formula	symmetry	case	functional	remark	result	lab value
LaAuCd2	Cmcm	-	r2SCAN	-	(V$_{xx}$ − V$_{yy}$)/V$_{zz}$ at the La site 0.08; Au-site V$_{zz}$ 26.8 ×10²¹ V/m²; (V$_{xx}$ − V$_{yy}$)/V$_{zz}$ at the Au site 0.06	-
orthorhombic Ba$_{2}$MnSe$_{3}$	#63	-	r2SCAN + spin-orbit coupling	-	Mn orbital moment for magnetization along [1 0.05 0] 0.018 μ_B; Mn orbital moment for magnetization along [−0.45 1 0] 0.017 μ_B	-
CsAuNpTe3	Cmcm	-	r2SCAN+rVV10	-	modulus of the gold nuclear quadrupole coupling e²Qq/h 70.9 MHz; maximum gold nuclear quadrupole resonance (NQR) frequency 35.7 MHz	-
orthorhombic Sc$_{8}$Ru$_{2}$Pt	#44	-	r2SCAN	-	Pt-site V$_{zz}$ -16.8 ×10²¹ V/m²; (V$_{xx}$ − V$_{yy}$)/V$_{zz}$ at the Pt site 0.48	-
Mg6ZrO8	Fm-3m	Al on Zr's site, in the growth that favours it most	r2SCAN with HSE06 band edges	further charges may be stable; The perfect crystal gains by a distortion that a defect or a carrier set off in another calculation, so it is probably unstable at 0 K, and these numbers are for the undistorted form; Its formation energy is below zero at every Fermi level, so either the crystal takes up this defect in bulk, or a competing phase that would limit it isn't listed	defect formation energy ΔH$_{D}$,q (q = 0, E$_{F}$ = E$_{V}$) -0.28 eV	-
LaNbO3(TeO3)	P-1	holes	HSE06 + spin-orbit coupling	-	largest ratio of power factor to scattering time at 300 K 7.3 ×10¹⁰ W/(m K² s); largest ratio of power factor to scattering time at 600 K 6.0 ×10¹⁰ W/(m K² s); largest ratio of power factor to scattering time at 900 K 5.6 ×10¹⁰ W/(m K² s)	-
orthorhombic ZnPdPt$_{2}$O$_{6}$	#65	electron carriers	HSE06 + spin-orbit coupling	-	thermoelectric power at 900 K and a carrier density of 1e+18 cm⁻³ -805 μV/K; thermoelectric power at 900 K and a carrier density of 1e+19 cm⁻³ -607 μV/K; thermoelectric power at 900 K and a carrier density of 1e+20 cm⁻³ -409 μV/K; thermoelectric power at 900 K and a carrier density of 1e+21 cm⁻³ -217 μV/K	-
Pb2VO2(SeO3)2Cl	P21	on the r2SCAN structure	G0W0@PBE	-	theoretical minimum direct band gap 3.16 eV	-
HfZr2AuN	P4/mmm, No. 123	-	r2SCAN	-	Hf-site V$_{zz}$ -35.3 ×10²¹ V/m²; modulus of the hafnium nuclear quadrupole coupling e²Qq/h 2876 MHz; maximum hafnium nuclear quadrupole resonance (NQR) frequency 616 MHz	-
trigonal AlAsO$_{4}$	#152	point defect Si$_\text{Al}$, under the most favorable growth conditions for the defect	r2SCAN with HSE06 band edges	-	formation energy (E$_{F}$ = E$_{g}$/2) 0.44 eV	-
orthorhombic Y$_{2}$PtAuAl$_{4}$	#38	-	r2SCAN	-	Pt-site V$_{zz}$ 13.0 ×10²¹ V/m²; (V$_{xx}$ − V$_{yy}$)/V$_{zz}$ at the Pt site 0.05; Au-site V$_{zz}$ 12.8 ×10²¹ V/m²; (V$_{xx}$ − V$_{yy}$)/V$_{zz}$ at the Au site 0.26; modulus of the gold nuclear quadrupole coupling e²Qq/h 170 MHz; maximum gold nuclear quadrupole resonance (NQR) frequency 85.7 MHz	-
SrAgAuSn2	I-4m2	-	r2SCAN	-	Au-site V$_{zz}$ -2.76 ×10²¹ V/m²; (V$_{xx}$ − V$_{yy}$)/V$_{zz}$ at the Au site 0.00; modulus of the gold nuclear quadrupole coupling e²Qq/h 36.5 MHz; maximum gold nuclear quadrupole resonance (NQR) frequency 18.2 MHz	-
tetragonal Cs$_{2}$SeI$_{2}$Br$_{4}$	#139	-	r2SCAN+rVV10 shifted to the HSE06 gap	-	refractive index at 589 nm 1.96	-
GaAlSbAs	R3m	-	HSE06 + spin-orbit coupling	-	σ$_{aa}$/τ at zero doping and T = 300 K 0.33 ×10¹⁸ per Ω m s; σ$_{aa}$/τ at zero doping and T = 600 K 1.1 ×10¹⁸ per Ω m s; σ$_{aa}$/τ at zero doping and T = 900 K 2.2 ×10¹⁸ per Ω m s; intrinsic c-axis conductivity per unit relaxation time (σ$_{c}$/τ) at T = 300 K 0.18 ×10¹⁸ per Ω m s; intrinsic c-axis conductivity per unit relaxation time (σ$_{c}$/τ) at T = 600 K 0.60 ×10¹⁸ per Ω m s; intrinsic c-axis conductivity per unit relaxation time (σ$_{c}$/τ) at T = 900 K 1.2 ×10¹⁸ per Ω m s	-
NbP(001) on MgCN$_{2}$(01$\bar{1}$2)	-	-	r2SCAN+rVV10 with HSE06 band edges	this method failed a lab check: a barrier's change between two metals on one substrate	E$_{c}$ − E$_{F}$ at the interface 3.12 eV; E$_{F}$ − E$_{v}$ at the interface 1.90 eV	-
monoclinic Rb$_{6}$I$_{5}$	#12	-	r2SCAN+rVV10 shifted to the HSE06 gap	-	theoretical absorption threshold measured from the band-gap energy 0.18 eV; energy at which direct absorption first reaches 10 per micrometre 0.88 eV; absorption coefficient at 589 nm from direct transitions 8.4 per μm; theoretical maximum power conversion efficiency of a 0.5 μm thick solar cell from direct absorption 10.1 %	-
monoclinic KCuAsCl$_{6}$	#5	-	r2SCAN+rVV10 shifted to the HSE06 gap	-	energy at which direct absorption first reaches 10 per micrometre 4.83 eV	-
monoclinic LiTlOs$_{2}$O$_{8}$	#12	Os-189 Moessbauer spectrometry	r2SCAN	-	Os quadrupole coupling constant -5.94 mm/s; Os-site V$_{zz}$ -8.34 ×10²¹ V/m²; (V$_{xx}$ − V$_{yy}$)/V$_{zz}$ at the Os site 0.23	-
hcp Er	-	-	HSE06	4f moments left out	net magnetization 0.67 Bohr magnetons per atom	saturation moment per atom = 9.1 μB (low-temperature saturation magnetization)
Na5Dy4Si4O16F	I-4	at 300 K	r2SCAN	-	heat-capacity-weighted anharmonic phonon linewidth as a percentage of frequency 3.1	-
orthorhombic Y$_{2}$HfIr$_{2}$In$_{3}$	#38	Ir-193 Moessbauer spectrometry	r2SCAN	-	electric quadrupole splitting at the iridium nucleus 4.20 mm/s; Ir-site V$_{zz}$ 25.5 ×10²¹ V/m²; (V$_{xx}$ − V$_{yy}$)/V$_{zz}$ at the Ir site 0.65	-
orthorhombic LaIrAuAl$_{5}$	#44	Ir-193 Moessbauer spectrometry	r2SCAN	-	electric quadrupole splitting at the iridium nucleus 0.12 mm/s	-
wolframite-type InNbO$_{4}$	-	point defect Nb$_\text{i}$	r2SCAN with HSE06 band edges	-	no-phonon line energy for hole trapping by the defect in charge state +4 2.88 eV; structural relaxation energy after a defect of charge +4 captures a hole 1.16 eV; average phonon energy for hole capture in charge state +4 63 meV; lower limit on the Huang–Rhys factor for hole capture by a center of charge +4 18.4; ΔE$_{b}$ (classical, nonradiative hole capture, q = +4) 0.64 eV; PL peak position for radiative hole capture by the +4 charge state 1.72 eV	-
FeSe$_{2}$(101)/CuAlSe$_{2}$(101)	-	-	r2SCAN+rVV10 with HSE06 band edges	-	valence band offset ΔE$_{v}$ (positive if lower in CuAlSe$_{2}$) 0.22 eV; conduction band offset ΔE$_{c}$ (positive if lower in CuAlSe$_{2}$) -0.54 eV	-